{"formula": "wurtzite GaP", "expt.": "GaP (wurtzite, P63mc): band gap = 2.13 eV (nanostructure, 4 K)", "xc": "DFT-HSE06", "calculated E_g^dir [eV]": 2.208}
{"formula": "BeCN2", "sg": "I-4m2, No. 119", "case": "biaxial ε_∥ = +3%, (001) plane", "xc": "DFT-PBEsol", "energy difference ΔE with respect to the unstrained lattice [meV/atom]": 8.394, "average of the two in-plane principal stresses (tension taken as positive) [GPa]": 4.966}
{"formula": "RuSn2", "sg": "I4/mcm, No. 140", "case": "biaxial ε_∥ = +1.6%, (100) plane", "xc": "DFT-PBEsol", "N(E) within ~0.2 eV of E_F [states/eV per atom]": 0.636, "energy difference ΔE with respect to the unstrained lattice [meV/atom]": 7.202, "average of the two in-plane principal stresses (tension taken as positive) [GPa]": 3.625}
{"formula": "La2Cr4SiGe3C2", "sg": "I4mm", "xc": "MACE-MPA-0 (machine-learned potential)", "volume [Å³ per atom]": 15.3}
{"formula": "SrCu2SiS3Se", "sg": "P1, No. 1", "xc": "DFT-PBEsol", "ρ [g cm⁻³]": 4.240, "mean nearest-neighbor separation [angstrom]": 2.299, "unit-cell edge length a [angstrom]": 5.849, "lattice parameter b [angstrom]": 5.954, "lattice constant c [angstrom]": 6.135, "average nearest-neighbor distance at the 5-coordinate Cu site [angstrom]": 2.465}
{"formula": "Y2CuZn", "sg": "P4/mmm, No. 123", "xc": "DFT-r2SCAN", "N(E) within ~0.2 eV of E_F [states/eV per atom]": 0.706, "mean Fermi speed [10⁵ m/s]": 4.140}
{"formula": "BaAgAuTe2", "sg": "Cmme, No. 67", "xc": "DFT-r2SCAN", "volume [Å³ per atom]": 30.6}
{"formula": "V2MoAu", "sg": "P4/mmm", "xc": "AM05", "N(E) within ~0.2 eV of E_F [states/eV per atom]": 1.107, "mean Fermi speed [10⁵ m/s]": 2.700}
{"formula": "Bi2PS", "sg": "R-3m, No. 166", "case": "at the lattice parameters of Bi2AsS", "xc": "DFT-PBEsol", "N(E) within ~0.2 eV of E_F [states/eV per atom]": 0.469, "mean Fermi speed [10⁵ m/s]": 8.435}
{"formula": "stannite Cu2ZnSiTe4", "sg": "I-42m", "case": "+2.4% biaxial strain in the (100) plane", "expt.": "unstrained Cu2ZnSiTe4 (tetragonal, I-42m): band gap = 1.47 eV", "xc": "DFT-PBEsol", "remark": "doubtful: the gap is so narrow that the bands may be crossed or inverted", "calculated E_g^dir [eV]": 0.125}
{"formula": "SrOs2O6", "sg": "P-31m, No. 162", "xc": "WC", "remark": "doubtful: the gap is so narrow that the bands may be crossed or inverted", "calculated E_g^dir [eV]": 0.177}
{"formula": "SrPbP", "sg": "P4/nmm", "xc": "vdW-DF-cx", "remark": "doubtful: it includes the strain energy of another functional's geometry", "formation enthalpy [eV atom⁻¹]": -0.76}
{"formula": "LaCu2Ga3", "sg": "P6/mmm, No. 191", "case": "+1.6% biaxial strain in (10-10), no Poisson relaxation", "xc": "DFT-PBEsol", "frequency of the lowest Γ-point optical mode (negative values denote imaginary frequencies) [1/cm]": 75.25}
{"formula": "MgScNO", "sg": "P4/mmm, No. 123", "case": "uniaxial strain ∥ [001]: -1.2%", "xc": "PET-MAD-S 1.6 (machine-learned potential)", "energy difference ΔE with respect to the unstrained lattice [meV/atom]": 1.560, "uniaxial stress σ (positive in tension) [GPa]": -3.943}
{"formula": "CaMnAgGe2", "sg": "F222, No. 22", "xc": "DFT-HSE06", "calculated bandgap energy [eV]": 0.00}
{"formula": "YTlGeCl6", "sg": "P312", "xc": "DFT-PBEsol", "directionally averaged hole effective mass (harmonic mean) [m0]": 1.990, "modulus of rigidity (Hill average) [GPa]": 5.76, "polycrystalline Young's modulus (Hill) [GPa]": 15.54, "elastic constant C11 [GPa]": 33.99, "elastic constant C12 [GPa]": 22.47}
{"formula": "NaAgGa2S4", "sg": "I-42m", "xc": "r2SCAN+D3(BJ)", "average high-frequency dielectric constant": 5.135, "direction-averaged n(0)": 2.266}
{"formula": "MoRu5Si4", "sg": "P4/mmm, No. 123", "xc": "PBEsol+SOC", "remark": "doubtful", "N(E) within ~0.2 eV of E_F [states/eV per atom]": 0.263}
{"formula": "Zr3GeO8", "sg": "I-42m, No. 121", "xc": "HSE12s", "calculated E_g^dir [eV]": 6.263}
{"formula": "BiSbTe5", "sg": "Cm", "xc": "DD-r2SCANH", "calculated bandgap energy [eV]": 0.68}
{"formula": "ZrHfNbN3", "sg": "P3m1, No. 156", "case": "biaxial ε_∥ = -2.25%, (0001) plane", "xc": "rev-vdW-DF2", "remark": "doubtful", "energy difference ΔE with respect to the unstrained lattice [meV/atom]": 16.90}
{"formula": "LiBaSeH", "sg": "P4/nmm, No. 129", "xc": "DFT-r2SCAN", "electron effective mass [m0]": 0.41}
{"formula": "NaLaTi2O6", "sg": "R3, No. 146", "xc": "vdW-DF-C09", "remark": "doubtful: it includes the strain energy of another functional's geometry", "formation enthalpy [eV atom⁻¹]": -3.46}
{"formula": "ZrPd2O6", "sg": "P-31m, No. 162", "case": "uniaxial strain ∥ [1-100]: +1%", "xc": "SevenNet-l3i5 (machine-learned potential)", "volume [Å³ per atom]": 11.9}
{"formula": "Y2CuO2", "sg": "I4/mmm, No. 139", "xc": "DFT (LDA)", "N(E) within ~0.2 eV of E_F [states/eV per atom]": 0.227}
{"formula": "CdZnSeTe", "sg": "P3m1, No. 156", "xc": "DFT-HSE06", "calculated E_g^dir [eV]": 0.968}
{"formula": "CsRb2InBr4", "sg": "P2/m, No. 10", "xc": "DFT-PBEsol", "calculated E_g^dir [eV]": 3.143}
{"formula": "BaLaTi2O5", "sg": "P4/mmm, No. 123", "xc": "DFT-PBEsol", "volume [Å³ per atom]": 13.2}
{"formula": "Tl2AgBiCl6", "sg": "Fm-3m, No. 225", "xc": "PET-OMAD-S (machine-learned potential)", "formation enthalpy [eV atom⁻¹]": -0.87}
{"formula": "Ag2AlBO4", "sg": "I-4, No. 82", "xc": "DFT-HSE06", "formation enthalpy [eV atom⁻¹]": -1.76}
{"formula": "B19 TiAu", "expt.": "TiAu (Pm-3m): volume = 17.23 Å³/atom (diffraction)", "xc": "DFT-HSE06", "volume [Å³ per atom]": 16.9}
{"formula": "HfZrSi", "sg": "P63/mmc", "xc": "DFT-PBEsol", "elastic constant C33 [GPa]": 257.8, "elastic constant C44 [GPa]": 72.16, "orientationally averaged unscreened plasma frequency [eV]": 2.779, "Drude ħω_p (ab-plane component) [eV]": 2.088, "c-axis Drude plasma frequency [eV]": 3.801, "(ρλ)_avg over directions [10⁻¹⁶ Ω m²]": 27.52}